DFT results

Q: What does DFT-PBE give for B1 ZrN?
A: The density of states within about 0.2 eV of the Fermi level is 0.342 states/eV per atom, the mean Fermi velocity is 9.956 10⁵ m/s, the shear modulus (Hill average) is 151.5 GPa, the Young's modulus (Hill average) is 378.3 GPa, the elastic constant C11 is 533.5 GPa and the elastic constant C12 is 108.9 GPa.
Experiment gives it a shear modulus of 159 GPa (NaCl type), a Young's modulus of 510 GPa (fcc), a C11 of 471 GPa (rock salt) and a C12 of 88 GPa (295 K, neutron scattering).

Q: What does DFT-PBEsol give for orthorhombic ordered Zr0.5Hf0.5C (space group Pmmn) (on the lattice of ZrTiC2)?
A: The density of states within about 0.2 eV of the Fermi level is 0.137 states/eV per atom.

Q: What does PBE+D3(BJ) give for trigonal TiSeTe (space group P-3m1) (-1% biaxial strain in the (0001) plane)?
A: The density of states within about 0.2 eV of the Fermi level is 0.526 states/eV per atom, the energy relative to the unstrained cell is 1.831 meV/atom and the mean in-plane stress, positive in tension is -0.867 GPa.

Task: estimate the DFT (LDA) result for trigonal TaMoSe2Te2 (space group P3m1) (+2.4% biaxial strain in the (0001) plane).
Answer: density of states within about 0.2 eV of the Fermi level 0.529 states/eV per atom, energy relative to the unstrained cell 14.41 meV/atom and mean in-plane stress, positive in tension 4.206 GPa

Task: estimate the r2SCAN+rVV10 result for orthorhombic CuFeSeTe (space group Pmm2).
Answer: density of states within about 0.2 eV of the Fermi level 0.488 states/eV per atom, mean Fermi velocity 3.776 10⁵ m/s, spin polarisation near the Fermi level -34.28 % and largest spin moment on one atom 3.230 μB

Task: estimate the DFT (LDA) result for orthorhombic CoSnH3 (space group Cmcm) (+3% uniaxial strain along [001]).
Answer: density of states within about 0.2 eV of the Fermi level 0.337 states/eV per atom, energy relative to the unstrained cell 2.490 meV/atom and uniaxial stress, positive in tension 2.786 GPa

Q: What does vdW-DF-C09 give for tetragonal Pt2CuIn (space group P4/mmm)?
A: The density of states within about 0.2 eV of the Fermi level is 0.260 states/eV per atom and the mean Fermi velocity is 6.081 10⁵ m/s.

Task: estimate the DFT (r2SCAN) result for tetragonal AgCuAl (space group I4mm) (at 16 GPa).
Answer: density of states within about 0.2 eV of the Fermi level 0.196 states/eV per atom and mean Fermi velocity 11.64 10⁵ m/s

Task: estimate the DFT (LDA) result for cubic Fe (space group Fm-3m) (remark: doubtful).
Answer: density of states within about 0.2 eV of the Fermi level 1.605 states/eV per atom and mean Fermi velocity 3.806 10⁵ m/s

Q: What does DFT-PBE give for NiCuSn2 (space group Pnnm)?
A: The density of states within about 0.2 eV of the Fermi level is 0.431 states/eV per atom.

Task: estimate the DFT (LDA) result for tetragonal Li3Cr2Zn3 (space group P4mm).
Answer: density of states within about 0.2 eV of the Fermi level 0.544 states/eV per atom, spin polarisation near the Fermi level -18.09 % and largest spin moment on one atom 3.778 μB

Task: estimate the SCAN result for ZrWN2 (space group R-3m) (on the lattice of ZrTiN2).
Answer: density of states within about 0.2 eV of the Fermi level 0.423 states/eV per atom and mean Fermi velocity 6.629 10⁵ m/s

Task: estimate the DFT-PBE result for tetragonal BaCuGaP2 (space group I-4m2) (remark: doubtful).
Answer: density of states within about 0.2 eV of the Fermi level 0.104 states/eV per atom

Q: What does DFT-PBEsol give for cubic CoAl (space group P213) (on the lattice of CoSi)?
A: The density of states within about 0.2 eV of the Fermi level is 0.621 states/eV per atom.

Q: What does rSCAN give for Fe6PtNi (space group P4/mmm)?
A: The density of states within about 0.2 eV of the Fermi level is 0.598 states/eV per atom, the spin polarisation near the Fermi level is -60.82 % and the largest spin moment on one atom is 3.131 μB.

Task: estimate the DFT-PBEsol result for trigonal TiMoCN (space group P3m1) (-0.5% uniaxial strain along [0001]).
Answer: density of states within about 0.2 eV of the Fermi level 0.874 states/eV per atom, mean Fermi velocity 2.622 10⁵ m/s, energy relative to the unstrained cell 0.289 meV/atom and uniaxial stress, positive in tension -2.068 GPa